C14H8N2 (#4), at 3 GPa / r²SCAN+D3(BJ) (remark: doubtful: this method may have relaxed the cell to another structure than the given one) / c-axis lattice parameter 10.78 Å / calculated density 1.615 g cm⁻³ [measured: C14H8N2 (P21): a = 3.78, b = 11.368, c = 12.089 Å (single crystal, 173 K, single-crystal diffraction, on the paper's own axes)]
Ta2WMo5 (I4/mmm) / HSE06 / volume 16.0 Å³/atom
HfNi5As (#123) / vdW-DF2 / volume 14.5 Å³/atom
V2MoGe6 (#21) / r²SCAN+D3(BJ) / volume 14.4 Å³/atom
LaSm3N4 (#221), uniaxial [110] strain of -1.2% / PBEsol / net magnetization 1.88 μB per atom
Ag2CdSiSeTe3 (Aem2), Cm order with 42% unlike pairs / PET-OMAD-S (machine-learned potential) / formation energy per atom -0.15 eV per atom
Cu4Ni2SiGeO10 (#8), +2.25% strain along [001], no Poisson relaxation / HSE06 / largest atomic spin magnetic moment 1.739 μB
Pt7Ge (#225), uniaxial [110] strain of -1% / PET-OMat-S (machine-learned potential) / energy difference ΔE with respect to the unstrained lattice 0.564 meV/atom / uniaxial normal stress (compression negative) -1.262 GPa